Calculated properties

With HSE06 hybrid DFT, we obtain for tetragonal ZrInSi2 (space group P4/mmm, #123) (remark: doubtful) a ⟨vF⟩ of 6.510 10⁵ m/s.
Calculations on orthorhombic AuZn (space group Pmma, #51) with r2SCAN meta-GGA (remark: doubtful) yield a V/N of 16 A^3/atom. Experiment gives AuZn (Pm-3m) a volume of 16.23 Å³/atom (diffraction).
With r²SCAN+D3(BJ), we obtain for NaCl-type SrO (remark: without LO-TO splitting) an ω_max(Γ) of 221 cm^-1. When SrO (Fm-3m) is measured, the highest zone-centre phonon is 224.2 cm⁻¹ (TO mode).
Calculations on triclinic In5GaN4As2 (space group P1, #1) with r2SCAN meta-GGA yield an average DOS within approximately ±0.4 eV of the Fermi level of 0.075 states/eV per atom, a maximum zone-centre vibrational frequency of the computational cell of 553.1 cm^-1 and an energy relative to the composition-weighted average of In3N2As and Ga3N2As in their Imm2 forms of 16.22 meV atom⁻¹.
With OFR2, we obtain for cubic Ti3Cu (space group Pm-3n, #223) (lattice fixed to that of Ti3Pd) a calculated band-gap energy of 0.0 eV.
With PET-MAD-S 1.6 (machine-learned potential), we obtain for orthorhombic Ag4Zn2InGa (space group Cmmm, #65) a V/N of 17 A^3/atom.
With MS2, we obtain for cubic Mo2WAl (space group Fm-3m, #225) (lattice fixed to that of Ti2WAl) an average DOS within approximately ±0.2 eV of the Fermi level of 0.897 states/eV per atom and a ⟨vF⟩ of 4.159 10⁵ m/s.
With r2SCAN meta-GGA, we obtain for monoclinic Ag2In2SeS3 (space group C2, #5) a mean Se–neighbor distance (4 nearest neighbors) of 2.638 Å and a mean S–neighbor distance (4 nearest neighbors) of 2.521 Å.
With SevenNet-l3i5 (machine-learned potential), we obtain for tetragonal BaAu2O4 (space group I41/a, #88) a V/N of 16 A^3/atom. As measured, BaAu2O4 (I41/a) has a volume of 15.14 Å³/atom (diffraction).
With r2SCAN meta-GGA, we obtain for Rb6Te2SeS (space group P3) (remark: doubtful) a mh* (harmonic average over directions) of 1.770 m₀.
With r2SCAN meta-GGA, we obtain for MoB (space group I41/amd) (-0.8% biaxial strain in the (100) plane) (remark: without LO-TO splitting) an ω_max(Γ) of 687 cm^-1.
With DFT (PBEsol), we obtain for orthorhombic Cr2FePd2 (space group Cmcm, #63) a bulk modulus B0 of 201 GPa.
Calculations on tetragonal FePtSi2 (space group P4/mmm, #123) with HSE06 hybrid DFT yield a magnetic moment of 0.4 μ_B/atom.
Calculations on orthorhombic Hf2CuAg (space group Cmm2, #35) with r2SCAN meta-GGA yield a mass per unit volume of 12.17 g/cm3, a mean nearest-neighbour (NN) spacing of 2.790 Å, a mean Cu–neighbor distance (9 nearest neighbors) of 2.798 Å and a mean Ag–neighbor distance (9 nearest neighbors) of 2.825 Å.
With PET-OMat-S (machine-learned potential), we obtain for tetragonal Sc2HfCu (space group P4/mmm, #123) (remark: without LO-TO splitting) an ω_max(Γ) of 197 cm^-1.
Calculations on cubic Mn3Rh (space group Pm-3m, #221) (under biaxial strain of +0.75% in the (001) plane) with HSE06 hybrid DFT (remark: doubtful: the cell isn't fully relaxed) yield a wavenumber of the lowest-lying optical phonon at the Brillouin zone centre (negative if imaginary) of 177.1 cm^-1.
With DFT (PBEsol), we obtain for tetragonal Hf3ZrPd6Ag2 (space group I4mm, #107) an average DOS within approximately ±0.4 eV of the Fermi level of 0.428 states/eV per atom, a maximum zone-centre vibrational frequency of the computational cell of 197.1 cm^-1 and an energy relative to the composition-weighted average of Hf2Pd3Ag and Zr2Pd3Ag in their P4mm forms of -0.542 meV atom⁻¹.
With PET-OMat-S+D3(BJ) (machine-learned potential), we obtain for rhombohedral MgCdZn3S5 (space group R3m, #160) a V/N of 21 A^3/atom.
Calculations on trigonal SrBi2O6 (space group P-31m, #162) with MACE-MPA-0 (machine-learned potential) yield a V/N of 17 A^3/atom. Measurements on it find a volume of 15.77 Å³/atom (diffraction).
With r2SCAN meta-GGA, we obtain for tetragonal CaLa2Ga3 (space group P4/mmm, #123) (+2.4% [001] uniaxial strain) an average DOS within approximately ±0.2 eV of the Fermi level of 0.714 states/eV per atom and a uniaxial stress (tension positive) of 0.840 GPa.
With r2SCAN meta-GGA, we obtain for tetragonal TiW (space group P4/nmm, #129) a Debye temperature from elastic constants of 318.5 K.
Calculations on tetragonal CrAl3 (space group I4/mmm, #139) with DFT-LDA yield a V/N of 14 A^3/atom.
Calculations on rhombohedral Mn2Ge2STe3 (space group R3m, #160) with N12 (remark: not the ground state) yield a spin polarization ratio near the Fermi energy of -16.04 % and a highest spin magnetic moment among all atomic sites of 3.803 μB.
With r2SCAN meta-GGA, we obtain for orthorhombic K4GaB3C4 (space group Imm2, #44) an average DOS within approximately ±0.4 eV of the Fermi level of 0.141 states/eV per atom, a maximum zone-centre vibrational frequency of the computational cell of 1133 cm^-1 and an energy relative to the composition-weighted average of KBC and KGaC in their P63/mmc forms of 134.3 meV atom⁻¹.
With BEEF-vdW, we obtain for Heusler TiPd2In a wavenumber of the lowest-lying optical phonon at the Brillouin zone centre (negative if imaginary) of 93.55 cm^-1.
Calculations on orthorhombic WMoIrPt (space group Pmmm, #47) with SevenNet-l3i5 (machine-learned potential) yield a wavenumber of the lowest-lying optical phonon at the Brillouin zone centre (negative if imaginary) of 70.31 cm^-1.
Calculations on BaSb2Al2O7 (space group R32) (-1.2% uniaxial strain along [11-20]) with r2SCAN meta-GGA yield a wavenumber of the lowest-lying optical phonon at the Brillouin zone centre (negative if imaginary) of 50.26 cm^-1, a relative permittivity εr (electronic contribution, averaged over directions) of 3.264 and a n∞ (orientational average) of 1.807.
With r2SCAN meta-GGA, we obtain for orthorhombic In2O3 (space group Pbcn, #60) (under biaxial strain of +4.5% in the (001) plane) a lattice constant a of 8.333 Å, a lattice parameter b of 5.764 Å, a cell length c of 5.399 Å, a mass per unit volume of 7.111 g/cm3, a mean nearest-neighbour (NN) spacing of 2.161 Å and a minimum first-shell distance around O of 2.132 Å. When In2O3 (Pbcn) is measured, a = 7.929, b = 5.482, c = 5.59 Å (powder, on the paper's own axes). When unstrained In2O3 (D5_3, Ia-3) is measured, the density is 7.179 g/cm³.
With HSE06 hybrid DFT, we obtain for triclinic Cu3AgSi2Se6 (space group P1, #1) an E_f of -0.4 eV per atom.
Calculations on monoclinic CoCu2Al3 (space group C2/m, #12) with HSE06 hybrid DFT yield an E_f of -0.2 eV per atom.
Calculations on hexagonal YNbN2 (space group P63/mmc, #194) (under biaxial strain of +1.5% in the (0001) plane) with HSE06 hybrid DFT yield a calculated band-gap energy of 0.5 eV.
With DFT (PBEsol), we obtain for monoclinic Ga4BAs3Sb2 (space group Cm, #8) a bulk modulus B0 of 70 GPa.